Calculated properties

Compound  Symmetry  Case  Method  Remark  Result  measured
PtCo$_3$  Imm2, #44  -  DFT (PBEsol)  -  Θ$_D$ (elastic) 446.0 K  -
sulphur (S)  P2$_1$/c, #14  uniaxial strain ∥ [001]: -2.4%  rev-vdW-DF2  -  calculated bandgap energy 2.0 eV  unstrained S (native sulfur, Fddd): band gap = 2.6 eV (approximate)
Mn$_4$Si$_7$  P-4c2, #116  uniaxial strain ∥ [001]: +0.8%  HSE06 hybrid DFT  doubtful  directional harmonic mean hole mass ⟨1/m$_h$*⟩⁻¹ 1.822 mₑ  -
Pd$_6$Co  C2/m, #12  -  HSE06 hybrid DFT  -  volume per atom 15 Å^3/atom  -
C₁₂H₁₆Cl₂AuN₄O₂  #2  biaxial ε_∥ = -0.8%, (001) plane  rVV10  -  volume per atom 10 Å^3/atom  -
La4Co4AlGa  C2  on the lattice of La4Ru4AlGa  HSEsol  -  density of electronic states g(E) within roughly 0.2 eV on either side of the Fermi level 0.539 states/eV per atom  -
β-indium(II) selenide  -  [0001] axis strained by +2%, remaining dimensions unchanged  r²SCAN+D3(BJ)  -  mean distance to the closest neighbouring atom 2.646 Å; shortest Se–X distance (X in the first shell) 2.646 Å; longest Se bond length in the first coordination shell 2.646 Å  -
Ni4Au2Ag3  C2/m  on the lattice of Pd4Au2Ag3  DFT (PBEsol)  doubtful  density of electronic states g(E) within roughly 0.2 eV on either side of the Fermi level 1.342 states/eV per atom  -
SnSi$_2$O$_6$  C222, #21  P2-type order, 67% pairs of dissimilar atoms  DFT (PBEsol)  -  volume per atom 16 Å^3/atom  -
Rb$_2$K$_2$SnBi$_2$  R-3m, #166  -  MACE-MPA-0 (machine-learned potential)  -  volume per atom 52 Å^3/atom  -
TaNb3As2N2  Cm  at 3 GPa  DFT (PBEsol)  -  volume per atom 14 Å^3/atom  -
ordered Sr$_{0.5}$Ca$_{0.5}$Se$_2$  C2/m, #12  -  DFT (PBEsol)  -  volume per atom 27 Å^3/atom  -
TiRu3Al5  Imm2  -  DFT (PBEsol)  -  density of electronic states g(E) within roughly 0.2 eV on either side of the Fermi level 0.440 states/eV per atom  -
Ni$_3$AgIn$_4$  P4/mmm, #123  P4/mmm-type order, 50% pairs of dissimilar atoms  LAK  -  density of electronic states g(E) within roughly 0.4 eV on either side of the Fermi level 0.387 states/eV per atom  -
In$_6$Se$_5$S  P3m1, #156  -  HSE06+D3(BJ)  -  calculated bandgap energy 1.2 eV  -
Co4Al3Ge  Pmmm  -3% uniaxial strain along [001], other dimensions held  WC  -  magnetic moment 0.1 μB/atom  -
PtSeO$_4$  Cmcm, #63  at 5 gigapascals  HSE06 hybrid DFT  -  calculated bandgap energy 1.8 eV  -
trisodium hexafluoroaluminate (Na$_3$AlF$_6$)  I4/mmm, #139  at 10 gigapascals  MACE-MPA-0 (machine-learned potential)  -  volume per atom 13 Å^3/atom  Na3AlF6 (P21/c) at ambient pressure: volume = 11.75 Å³/atom (diffraction)
SrCu2O2  I41/amd  +2% biaxial strain in the (100) plane  DD-r²SCANH  -  calculated bandgap energy 3.5 eV  SrCu2O2 (I41/amd): optical gap = 3.34 eV (at an unstated temperature, by spectroscopic ellipsometry, on a polycrystal)
Sr2FeZnO6  Fm-3m  -  CHGNet 0.3.0 (machine-learned potential)  without LO-TO splitting  highest Γ-point phonon frequency 567 cm^-1  -
ZrVS3Se  Pm  -  r²SCAN+rVV10  -  formation energy -1.4 eV/atom  -
ZrVCu$_2$Sn$_4$  P4mm, #99  cell parameters taken from ZrVCu$_2$Ge$_4$  PET-OMat-S (machine-learned potential)  -  incompressibility 249 GPa  -
AgSbS2  Pnma  -  r²SCAN+D3(BJ)  -  median ħω of optical transitions 3.848 eV  -
C$_{24}$H$_{15}$BiF$_6$O$_8$S$_8$  P-1, #2  -  DFT-LDA  -  directional harmonic mean hole mass ⟨1/m$_h$*⟩⁻¹ 1.525 mₑ  -
C$_{32}$H$_{30}$O$_8$S$_2$  P-1, #2  at 1 gigapascals  DFT-LDA  -  directional harmonic mean hole mass ⟨1/m$_h$*⟩⁻¹ 5.016 mₑ  -
Ga$_2$GeN  P6$_3$/mmc, #194  -  vdW-DF2  doubtful: it includes the strain energy of another functional's geometry  formation energy 0.4 eV/atom  -
NiRu$_3$Co$_2$  Amm2, #38  -  SevenNet-l3i5 (machine-learned potential)  -  volume per atom 13 Å^3/atom  -
K$_2$PbI$_4$  Imma, #74  -  HSE06 hybrid DFT  -  formation energy -1.2 eV/atom  -
Zr$_4$Fe$_7$Ge$_6$  Im-3m, #229  -  r2SCAN meta-GGA  doubtful: it includes the strain energy of another functional's geometry  formation energy -0.3 eV/atom  -
1T-SiTe2  P-3m1  -  TPSS  doubtful: it includes the strain energy of another functional's geometry  formation energy 0.1 eV/atom  -
Co$_3$CuNi$_4$  Cm, #8  -3% isotropic strain within the (001) plane  DFT (PBEsol)  -  magnetic moment 0.9 μB/atom  -
Hf$_2$OsAl$_3$  P6$_3$/mmc, #194  -  optPBE-vdW  -  elastic tensor component C$_{33}$ 289.7 GPa; elastic tensor component C$_{44}$ 109.9 GPa; polycrystalline Poisson's ratio ν (Hill average) 0.252; aggregate compressional wave velocity V$_P$ 5.201 km/s; S-wave velocity of the polycrystalline material 2.995 km/s; Θ$_D$ (elastic) 385.4 K  -